Benchmark for NaMnO2 (Pmmn)

### Volume
| source | value | notes |
|---|---|---|
| r2SCAN meta-GGA | 10.7 Å³/atom | calculated |
| PBE+U | 11.36 Å³/atom | calculated |
| r²SCAN+rVV10 | 10.62 Å³/atom | calculated |
| r²SCAN+U | 10.78 Å³/atom | calculated |
| DFT (PBE) | 11.15 Å³/atom | calculated |
| HSE06 hybrid DFT | 10.8 Å³/atom | calculated |
| r²SCAN+U+rVV10 | 10.63 Å³/atom | calculated |
| experiment | 10.84 Å³/atom | diffraction |

### Density
| source | value | notes |
|---|---|---|
| r²SCAN+U | 4.23 g/cm³ | calculated |
| r²SCAN+rVV10 | 4.3 g/cm³ | calculated |
| DFT (PBE) | 4.09 g/cm³ | calculated |
| r2SCAN meta-GGA | 4.27 g/cm³ | calculated |
| r²SCAN+U+rVV10 | 4.29 g/cm³ | calculated |
| PBE+U | 4.02 g/cm³ | calculated |
| HSE06 hybrid DFT | 4.23 g/cm³ | calculated |
| experiment | 4.2 g/cm³ | β |